{"compound": "Mo9O23F8", "space_group": "P1", "method": "r²SCAN+U+rVV10", "volume [Å³/atom]": 14.3}
{"compound": "Lu2Se3", "space_group": "R-3c", "method": "r²SCANh", "volume [Å³/atom]": 27.1}
{"compound": "Tm2Be2O5", "space_group": "P-1", "method": "r2SCAN meta-GGA", "volume [Å³/atom]": 11.9}
{"compound": "Ca2SbN3", "space_group": "C2/m", "method": "r²SCAN+rVV10", "volume [Å³/atom]": 13.3}
{"compound": "CuZn7Ge8O23F", "space_group": "Pm", "system": "no spin", "method": "r²SCANh", "volume [Å³/atom]": 9.2}
{"compound": "In5Ga2N7", "space_group": "P21", "method": "r2SCAN meta-GGA", "volume [Å³/atom]": 14.2}
{"compound": "CsInB2N2", "space_group": "P-6m2", "method": "r²SCAN+rVV10", "volume [Å³/atom]": 22.0}
{"compound": "TiCd2", "space_group": "C2/m", "method": "r²SCAN+rVV10", "volume [Å³/atom]": 19.5}
{"compound": "BaLa9Ge2S8", "space_group": "Pmma", "method": "r2SCAN meta-GGA", "volume [Å³/atom]": 27.3}
{"compound": "Ca3WO6", "space_group": "R-3", "method": "r²SCAN+rVV10", "volume [Å³/atom]": 13.7, "expt.": "Ca3WO6 (P21/c): volume = 12.91 Å³/atom (diffraction)"}
{"compound": "BaBi4Ti4O15", "space_group": "Cc", "method": "r2SCAN meta-GGA", "volume [Å³/atom]": 13.1}
{"compound": "Ti2Mo3S", "space_group": "P4/nmm", "method": "rev-vdW-DF2", "volume [Å³/atom]": 15.7}
{"compound": "Sc2HfTaOs4", "space_group": "R-3m", "method": "r2SCAN meta-GGA", "volume [Å³/atom]": 16.4}
{"compound": "Li6InN3", "space_group": "Cc", "method": "r2SCAN meta-GGA", "volume [Å³/atom]": 9.7}
{"compound": "Ca27SiC26Se9", "space_group": "P3m1", "method": "B3LYP", "volume [Å³/atom]": 19.9}
{"compound": "Mn3Rh2AuHg2", "space_group": "Pmm2", "method": "r2SCAN meta-GGA", "volume [Å³/atom]": 17.0}